Computed values

## Na2H6SnO6, nanosheet
DFT-r2SCAN results
E_vac − E_CBM: 1.60 eV

## In2TeSe in R3m, -3% biaxial strain in the (0001) plane
PBE+D3(BJ) results
volume: 30.9 Å³ per atom

## Zr2SrBaO6 in P4/mmm, +3% biaxial strain in the (001) plane, other dimensions held
DFT-PBEsol results
elastic strain energy: 29.16 meV/atom
mean biaxial stress (tension positive): 10.35 GPa

## Ni6CoMn in P4/mmm
DFT-PBEsol results
formation energy from the elements: -0.03 eV per atom

## Sc2ZnSiO6 in I4/m, at 4 GPa
DFT (LDA) results
a: 5.072 Å
unit-cell parameter c: 7.126 Å
theoretical density: 5.061 g cm⁻³
mean nearest-neighbor separation: 1.828 Å
shortest O–neighbor distance in the first coordination shell: 1.691 Å
longest O–neighbour distance in the first coordination sphere: 1.872 Å

## SnSi4 in R3m, +1.2% biaxial strain in the (0001) plane
DFT-HSE06 results
calculated band gap: 0.69 eV

## rocksalt zirconium nitride in Fm-3m
PW91 results
density of states N(E) averaged over approximately EF ± 0.2 eV: 0.329 states/eV per atom
mean Fermi velocity ⟨vF⟩: 10.29 10⁵ m/s

## O3-type sodium cobalt oxide, at 10 GPa
LDA (VWN) results
remark: doubtful
hole conductivity effective mass (directional harmonic mean): 3.478 m_0

## GaB3N3As in Pmm2
GFN1-xTB (tight binding) results
calculated band gap: 0.00 eV

## potassium iodide in Fm-3m
DFT-r2SCAN results
calculated smallest direct gap: 4.579 eV
observed: band gap = 6.3 eV (direct)

## SnSb2Te4, nanosheet
DFT-r2SCAN results
E_vac − E_CBM: 4.20 eV

## NiAs-type CuSn
PBEsol+D3(BJ) results
density of states N(E) averaged over approximately EF ± 0.2 eV: 0.319 states/eV per atom
mean Fermi velocity ⟨vF⟩: 11.22 10⁵ m/s

## monoclinic KO3Cl in P21/m
r2SCAN+D4 results
lowest optical phonon frequency at Γ (imaginary shown as negative): 56.81 1/cm
average electronic part of the relative permittivity: 2.267
static refractive index n(0) averaged over directions: 1.506
observed: refractive index = 1.409 (monoclinic, at 589 nm, lower of two listed indices)

## MgP2SnS6, nanosheet, +1.6% biaxial strain in its plane
GLLB-SC results
effective mass of electrons: 0.68 m_0

## alpha-Si3N4 in P31c, -2.4% biaxial strain in the (10-10) plane
MACE-MPA-0 (machine-learned potential) results
volume: 10.3 Å³ per atom
observed: unstrained Si3N4 (P31c): volume = 10.49 Å³/atom (diffraction)

## Ni2Pt2GeSi3 in Pm
DFT-PBE results
volume: 14.2 Å³ per atom

## MnFe3 in P4/mmm, +2% biaxial strain in the (110) plane, other dimensions held
SevenNet-l3i5 (machine-learned potential) results
remark: doubtful: it relaxed to a cell whose proportions differ from the given one's by over 8%
elastic strain energy: 9.450 meV/atom
mean biaxial stress (tension positive): 6.567 GPa

## TaNb2TiC4 in P2/m, +4.5% uniaxial strain along [100]
DFT-r2SCAN results
longest Nb–neighbour distance in the first coordination sphere: 2.291 Å
strain averaged over the two transverse directions: -0.943 %

## WMoSe2Te2 in P-6m2, +1% biaxial strain in the (0001) plane
rev-vdW-DF2 results
volume: 23.2 Å³ per atom

## Ni3Pd3CoMn in P-4m2, +2% uniaxial strain along [001]
DFT-PBEsol results
net spin moment: 1.07 μB/atom

## Hf4ZrCN4 in Imm2, -0.8% biaxial strain in the (001) plane
MACE-MPA-0 (machine-learned potential) results
volume: 11.8 Å³ per atom

## ZrTaSi2 in R-3m, -1% biaxial strain in the (0001) plane
DFT-r2SCAN results
volume: 18.0 Å³ per atom

## AlInPAs in Pmm2
PBE0@PBE results
calculated band gap: 2.19 eV

## Nb2ZrHfSi8 in Imm2
MACE-MPA-0 (machine-learned potential) results
formation energy from the elements: -0.51 eV per atom